Mg(HSO4)2·H2O (P21/c): calculated and measured properties

Volume
- calculated, r2SCAN+rVV10: 9.75 Å³/atom
- measured: 10.22 Å³/atom (diffraction)